Formula	Symmetry	System	Method	Remark	Result	observed
cubic AsGa	-	(110) biaxial strain, ε = -1.5%	DFT (LDA)	-	calculated direct band gap 0.503 eV	unstrained AsGa (sphalerite, F-43m): band gap = 1.42 eV (298 K)
SiC	R-3m	-	DFT-PBE	-	stiffness matrix element C33 484.0 GPa; stiffness matrix element C44 119.0 GPa	-
double perovskite Ba2O6SbSc	-	-	MACE-MPA-0 (machine-learned potential)	-	V/N 14.3 Å³/atom	-
trigonal HfSSe	P3m1	-0.75% uniaxial deformation along [1-100]	PBE+D3(BJ)	-	strain energy per atom 0.541 meV per atom; uniaxial stress (tension positive) -0.950 GPa	-
orthorhombic ordered SrHf0.5Ti0.5O3	Amm2	(001) biaxial strain, ε = -0.8%	DFT-PBE	doubtful	electron effective mass m* 2.32 m₀	-
cubic La2MgS4	Fd-3m	pressure: 1.5 GPa	DFT-PBEsol	-	orientationally averaged electronic relative permittivity εr,∞ 5.590; direction-averaged n(0) 2.364; Δn (ne − no) 0.000	-
rhombohedral ordered SrClBr0.5I0.5	R3m	(0001) biaxial strain, ε = +3.6%	GLLB-SC	-	electron effective mass m* 0.38 m₀	-
cubic LiMn2S4	Fd-3m	-1.5% uniaxial deformation along [110]	SevenNet-0 (machine-learned potential)	-	strain energy per atom 0.603 meV per atom; uniaxial stress (tension positive) -0.747 GPa	-
Cd2SeTe	P-4m2	-	HSE06@PBE	-	calculated direct band gap 1.215 eV	-
Tl2TeCl6	Fm-3m	-	DFT (LDA)	-	electron effective mass m* 0.42 m₀	-
monoclinic Ga3P2Sb	P2/m	-	DFT-PBEsol	-	heat of formation 0.03 eV per atom	-
tetragonal ordered In0.25Ga0.25Al0.5N	I-42m	[100]–[001] shear strain: +2.25%	HSE06@PBE	-	calculated E_gap 2.91 eV	-
trigonal ordered MoSe0.25Te1.75	P3m1	-0.5% uniaxial deformation along [1-100]	rev-vdW-DF2	-	hole conductivity effective mass (directional harmonic mean) 1.527 m₀; strain energy per atom 0.265 meV per atom; uniaxial stress (tension positive) -0.617 GPa	-
orthorhombic O2Si	Pna2_1	+3% biaxial strain parallel to (001), zero out-of-plane strain	non-SCC DFTB (tight binding)	-	strain energy per atom 4.473 meV per atom; half-trace of the in-plane stress tensor (compression negative) 1.716 GPa	-
tetragonal O2Ti	P4_2/mnm	in the SnO2 lattice	hybrid DFT (HSE06)	-	calculated direct band gap 2.911 eV	unstrained O2Ti (rutile, P42/mnm): smallest direct gap = 3.2 eV
rhombohedral GeMgN2	R3m	-	DFT-PBEsol	-	V/N 12.0 Å³/atom	-
SiGe	P3m1	+1.2% uniaxial strain along [11-20]	PET-OMat-S (machine-learned potential)	-	V/N 22.1 Å³/atom	-
trigonal ordered Ga0.5Al0.5N	P3m1	-0.75% uniaxial deformation along [11-20]	DFT (LDA)	-	lowest zone-center optical phonon frequency (negative if imaginary) 182.4 1/cm; orientationally averaged electronic relative permittivity εr,∞ 4.996; direction-averaged n(0) 2.235	Ga0.5Al0.5N (alloy, P63mc): electronic permittivity = 4.4 (film, in the basal plane, infrared ellipsometry)
cubic CoMo2	Fm-3m	-	DFT-PBE	not the ground state; doubtful	magnetic moment per atom 0.10 μ_B/atom	-
tetragonal ordered Ge0.25Si0.75O2	P-4	+3% uniaxial deformation along [100]	DFT-PBEsol	-	c lattice constant 7.357 Å; density 2.494 g/cc; average nearest-neighbor distance 1.635 Å; minimum first-shell distance around Ge 1.734 Å; distance from Ge to its farthest first-shell neighbor 1.736 Å; ⟨ε⊥⟩ 0.161 %	-
ordered GaTe0.5Se0.5	-	ultrathin sheet, uniaxially strained in-plane by +1%, normal to a shortest lattice vector	DFT-PBEsol	-	lowest zone-center optical phonon frequency (negative if imaginary) 47.65 1/cm	-
monoclinic B6NP5	Cm	[100]–[010] shear strain: +3%	PET-OMAD-S+D3(BJ) (machine-learned potential)	-	strain energy per atom 4.859 meV per atom; shearing stress (τ) 5.030 GPa	-
tetragonal O4ScTa	P-4m2	-	MACE-MPA-0 (machine-learned potential)	without LO-TO splitting	top zone-centre optical mode 647 1/cm	-
InY3Al2N6	Cm	-	DFT (LDA)	doubtful: it includes the strain energy of another functional's geometry	heat of formation -1.44 eV per atom	-